compound & symmetry & case & functional & remark & result & experimental value \\
\hline
tetragonal ZnCdS₂ & P4̄m2 & [110] axis strained uniaxially by +2% & HSE06 & - & theoretical lowest direct bandgap 2.324 eV & - \\
Sn₂TiS₃Se₃ & - & freestanding sheet, -1% uniaxial strain along the shortest lattice vector & GGA-PBEsol & doubtful & vacuum work function 5.87 eV & - \\
hexagonal Pb₂Ru₃La & P6/mmm & at 3 gigapascals & GGA-PBEsol & - & magnetization M 0.09 μB per atom & - \\
rock-salt RbCl & Fm-3m & - & r²SCAN & - & melting point 894.8 K & melting point = 990 K (NaCl structure) \\
β-GaSe & P63/mmc & - & GW (G0W0 from PBEsol) & - & theoretical lowest direct bandgap 1.692 eV & smallest direct gap = 1.97 eV (powder, diffuse reflectance) \\
trigonal Ge₃Si & P3m1 & +2.4% strain along the [11̄00] axis, no transverse cell relaxation & GFN1-xTB (tight binding) & - & strain-induced change in total energy 5.213 meV atom⁻¹; uniaxial stress σ (positive in tension) 2.844 GPa & - \\
orthorhombic Mn₂GeB & Pmn2₁ & - & r²SCAN & - & magnetization M 1.13 μB per atom & - \\
tetragonal Ni₂PCl & P4̄m2 & +1% isotropic strain within the (001) plane & WC & - & softest optical mode frequency at q = 0 (negative if unstable) 101.7 cm^-1 & - \\
trigonal Bi₂Mg₂Ca & P3̄m1 & +0.5% isotropic strain within the (0001) plane & PET-OMAD-S (machine-learned potential) & - & strain-induced change in total energy 0.354 meV atom⁻¹; mean in-plane stress σ_∥ (positive = tensile) 0.382 GPa & - \\
rhombohedral Al₃Ni₂Co₂ & R3̄m & +2.4% equibiaxial strain in (0001), other strain components zero & GGA-PBEsol & - & density of states N(E) averaged over approximately E_F ± 0.2 eV 1.076 states/eV per atom; near-E_F spin polarization -45.76 %; maximum local spin moment 1.287 μ_B; mean in-plane stress σ_∥ (positive = tensile) 7.351 GPa & - \\
ScCr3ZnO8 & P63mc & - & PBE+U & - & lattice parameter a 5.925 Å; c lattice constant 9.590 Å & - \\
w-BN & P63mc & - & PET-MAD-S 1.6+D3(BJ) (machine-learned potential) & - & V/N 5.8 Å³/atom & BN (F-43m): volume = 5.91 Å³/atom (diffraction) \\
trigonal Al₄Se₃S & P3m1 & lattice parameters set to Ga₄Se₃S values & HSE06 & - & theoretical lowest direct bandgap 2.793 eV & - \\
tetragonal In₃P₂As & I4̄m2 & -0.8% isotropic strain within the (100) plane & GGA-PBEsol & - & V/N 26.0 Å³/atom & - \\
rhombohedral BiHg₂Br & R3̄m & - & r²SCAN & - & V/N 30.2 Å³/atom & - \\
tetragonal Li₃PS₄ & I4̄2m & at 5 gigapascals & GGA-PBEsol & doubtful & lattice parameter a 5.426 Å; c lattice constant 9.282 Å & - \\
TaWMo2S8 & Pmm2 & +1.6% uniaxial strain along [001] & GFN1-xTB (tight binding) & - & V/N 17.3 Å³/atom & - \\
orthorhombic Nb₃Ta₂C₅ & Immm & - & MACE-MPA-0 (machine-learned potential) & - & B_0 356 GPa & - \\
InSe & F-43m & - & PBE+D3 & - & density of states N(E) averaged over approximately E_F ± 0.2 eV 0.591 states/eV per atom; mean Fermi speed 4.816 10⁵ m/s; relative total energy (P63/mmc phase taken as zero) 241.7 meV atom⁻¹ & - \\
tetragonal Al₃P₂As & I4̄m2 & - & GGA-PBE & doubtful & conduction-band effective mass 0.34 m₀ & - \\
GaAlN2 & P3m1 & P3m1 order with 17% unlike pairs & PET-OMAD-S (machine-learned potential) & - & V/N 10.9 Å³/atom & - \\
tetragonal InFe₄Pr₇Ge₁₂ & P4/m & - & GGA-PBE & - & V/N 20.9 Å³/atom & - \\
tetragonal HgMg₂SeTe₂ & I4̄m2 & - & GGA-PBEsol & - & hole effective mass (harmonic mean over directions) 0.229 m₀; Hill shear modulus 13.27 GPa; polycrystalline Young's modulus (Hill) 35.94 GPa; elastic constant C11 65.31 GPa; elastic constant C12 27.51 GPa & - \\
trigonal InLaO₃ & P3m1 & - & PW91 & doubtful & hole effective mass (harmonic mean over directions) 1.740 m₀ & - \\
Ta3SnSe6 & P63/mcm & on the lattice of Ta3SnS6 & GGA-PBE & - & average nearest-neighbor distance ⟨d_NN⟩ 2.588 Å; average nearest-neighbor distance at the 3-coordinate Se site 2.577 Å & - \\
rhombohedral Zn₂HgO₃ & R3 & +2.4% isotropic strain within the (0001) plane & vdW-DF-C09 & - & V/N 13.8 Å³/atom & - \\
WMoS3Se & P3m1 & at 3 GPa & GLLB-SC & - & theoretical lowest direct bandgap 1.948 eV & - \\
monoclinic MgSiO₃ & C2/m & +2% isotropic strain within the (001) plane & r²SCAN & - & theoretical VBM–CBM gap 5.14 eV & unstrained MgSiO3 (enstatite, Pbca): band gap = 8.8 eV (300 K, normal-incidence specular reflectance) \\
rock-salt TiN & - & - & LDA & without LO-TO splitting & highest-frequency Γ mode without LO–TO splitting 552 cm^-1 & - \\
rhombohedral Pb₂CGe & R3m & - & r²SCAN & - & N(E_F) 0.218 states/eV per atom & - \\
rhombohedral Nb₆TaN₇ & R3̄ & at 6 gigapascals & r²SCAN & - & lattice parameter a 8.271 Å; c lattice constant 7.493 Å; crystallographic density D_x 9.386 g/cm³; average nearest-neighbor distance ⟨d_NN⟩ 2.132 Å; smallest first-neighbour distance of tantalum 2.109 Å; longest Ta bond length in the first coordination shell 2.109 Å & - \\
TiPdSi & F222 & - & SevenNet-l3i5 (machine-learned potential) & without LO-TO splitting & highest-frequency Γ mode without LO–TO splitting 325 cm^-1 & - \\